1. orthorhombic Na3PSe2S2 (P2_12_12), gap: G0W0, wavelength: 365, thickness: 500: an independent-particle absorption spectrum (r2SCAN, shifted to G0W0's gap) calculated absorption onset relative to the band gap 0.97 eV, n at 365 nm 2.21, 365 nm birefringence 0.030
2. orthorhombic RbAgHfTe3 (Cmcm): r2SCAN+rVV10 D_calc 6.72 g/cm^3, decomposition energy ΔEd (compound minus competing phases) 41 meV atom⁻¹, E_coh per atom 3.90 eV atom⁻¹
3. NaV2O5F (I212121): r2SCAN magnetic moment per atom 0.00 μ_B/atom
4. K2AgCoF6 (Fm-3m): r2SCAN magnetic moment per atom 0.00 μ_B/atom
5. PdF3 (R-3): HSE06 cell volume per atom 13.5 Å3/atom; vs observed: PdF3 (R-3c): volume = 12.78 Å³/atom (diffraction)
6. Na(NH3)NH2 (Cc): r2SCAN D_calc 1.20 g/cm^3, decomposition energy ΔEd (compound minus competing phases) 31 meV atom⁻¹, E_coh per atom 3.14 eV atom⁻¹
7. spinel CoFe2O4: PBE magnetic moment per atom 0.71 μ_B/atom; vs observed: saturation moment per atom = 0.529 μB (spinel, 0 K)
8. tetragonal TiPO4 (I4_1/amd): r2SCAN calculated lowest direct bandgap 0.95 eV
9. triclinic Mg3Fe9Cr4O24 (P1): r2SCAN max. atomic moment 3.74 μ_B, magnetic polarization J 0.00 T, magnitude of the spin polarisation P at the Fermi energy 0.0 %, E(lowest non-FM order) − E(FM) -176 meV per magnetic atom
10. orthorhombic LaMnFeGe2 (Cmme): r2SCAN magnetic moment per atom 0.00 μ_B/atom
11. orthorhombic ReCoP (Pnma): r2SCAN+rVV10 cell volume per atom 11.6 Å3/atom
12. trigonal MgGe(BO3)2 (P-31c): r2SCAN D_calc 4.06 g/cm^3, E_coh per atom 5.96 eV atom⁻¹
13. rhombohedral CsPbI3 (R-3): DD-r2SCANH with spin-orbit coupling DD-r²SCANH direct–fundamental gap difference Eg,dir − Eg 0.19 eV
14. Sr2Cu3O5 (Immm): r2SCAN current spin polarization along the optimal direction 0.0 %, largest altermagnetic splitting between spin-up and spin-down bands 0.00 eV, average AM spin splitting 0.000 eV
15. cubic KFePdF6 (F-43m): r2SCAN+U cell volume per atom 15.1 Å3/atom
16. cubic Mg3P2 (Pn-3m): r2SCANh ΔEf -0.64 eV atom⁻¹; vs observed: Mg3P2 (Ia-3): formation enthalpy = -464 kJ/mol (298 K)
17. hexagonal BaLuO(BO3) (P-6): r2SCAN cell volume per atom 14.3 Å3/atom
18. orthorhombic Th2Zr4H13 (Imm2): r2SCAN ΔEf -0.57 eV atom⁻¹
19. monoclinic NaNbSi2O6 (C2/c): r2SCAN ΔEf -2.75 eV atom⁻¹
20. cubic Ti2MnCo (Fm-3m): r2SCAN cell volume per atom 12.9 Å3/atom
21. UHf2ZrN4 (P-3m1): r2SCAN D_calc 12.36 g/cm^3, decomposition energy ΔEd (compound minus competing phases) 75 meV atom⁻¹, E_coh per atom 7.19 eV atom⁻¹, density of states at the Fermi energy 0.31 per eV per atom
22. monoclinic As4S (C2/c): r2SCAN D_calc 4.44 g/cm^3, decomposition energy ΔEd (compound minus competing phases) 98 meV atom⁻¹, E_coh per atom 2.86 eV atom⁻¹; vs observed: As4S (duranusite, Pmna): density = 4.53 g/cm³
23. hexagonal U2Si (P6/mmm): r2SCAN D_calc 15.72 g/cm^3, E_coh per atom 5.29 eV atom⁻¹, density of states at the Fermi energy 1.555 per eV per atom
24. monoclinic AgAsS2 (Cc): r2SCAN ΔEf -0.15 eV atom⁻¹